Calculated properties

Fe3PtNi4 (C2/m), -3% biaxial strain in the (010) plane | DFT-r2SCAN | net magnetic moment: 1.49 μB/atom
PtCo2Pd (P3m1, no. 156), cell parameters taken from FeCo2Pd | DFT-r2SCAN | net magnetic moment: 1.10 μB/atom
UFeGa5 (P4/mmm, no. 123), +3% strain along [110], no Poisson relaxation | DFT-r2SCAN (remark: doubtful) | net magnetic moment: 0.18 μB/atom
MnV2S2Se2 (C2/m, no. 12), all spins aligned parallel | DFT-PBEsol | net magnetic moment: 0.36 μB/atom
europium oxybromide (EuOBr) (P4/nmm, no. 129) | rev-vdW-DF2+SOC | net magnetic moment: 1.99 μB/atom
RuAgF6 (P-31c), at 10 GPa | DFT-HSE06 | net magnetic moment: 0.38 μB/atom
Mg4La2NdAg4 (Immm, no. 71) | SOGGA | net magnetic moment: 0.35 μB/atom
MnIr3O8 (R-3m, no. 166) | DFT-HSE06 | net magnetic moment: 0.17 μB/atom
VZnGa (P63/mmc, no. 194), pressurized to 3 GPa | DFT-PBEsol | net magnetic moment: 0.33 μB/atom
TiVAl (I4mm, no. 107) | optB88-vdW | net magnetic moment: 0.20 μB/atom
NpOs2 (Fd-3m, no. 227) | DFT (LDA) | net magnetic moment: 0.00 μB/atom; vs experiment: net moment = 0.147 μB/atom (extrapolated to zero field, by magnetisation measurements, on a polycrystal)
Ca3FeN3 (Cmcm) | DFT-HSE06 | net magnetic moment: 0.43 μB/atom
MnTiVO4 (Cm) | EV93 | net magnetic moment: 0.37 μB/atom
Ca2V3O8 (C2/m, no. 12), +0.75% (001) biaxial strain | DFT-r2SCAN | net magnetic moment: 0.23 μB/atom
Ca2Co2CuO5 (Amm2, no. 38), +1% (001) biaxial strain | DFT-r2SCAN | net magnetic moment: 0.48 μB/atom
FeCoIn (I4mm, no. 107) | HISS | net magnetic moment: 1.61 μB/atom
NpAl3 (Pm-3m) | DFT-HSE06 (remark: not the ground state) | net magnetic moment: 0.89 μB/atom
MnCu4S5 (I-4, no. 82), -1% (001) biaxial strain | DFT-PBEsol (remark: doubtful: the smearing may have much effect on the result) | net magnetic moment: 0.10 μB/atom
CrPt4PdP (P4/mmm) | DFT-HSE06 | net magnetic moment: 0.49 μB/atom
Cr2OTeI2 (Pmmn, no. 59), pressurized to 1 GPa | DFT-HSE06 | net magnetic moment: 1.00 μB/atom
RhCo4Ga5 (P4/mmm), +0.5% uniaxial strain along [001] | BEEF-vdW | net magnetic moment: 0.08 μB/atom
super-tetragonal bismuth ferrite, +3% uniaxial deformation along [100] | SCAN | net magnetic moment: 0.00 μB/atom; vs experiment: BiFeO3 (perovskite): saturation moment per atom = 0.01 μB (in a saturating field, 5 K, weak ferromagnetism of canted antiferromagnet, epitaxial film, SQUID magnetometry)
Ru2Ag2Co (R3m, no. 160), all spins aligned parallel | BEEF-vdW | net magnetic moment: 0.33 μB/atom
Na2Co2TeO6 (C2/m, no. 12) | r²SCAN+SOC | net magnetic moment: 0.55 μB/atom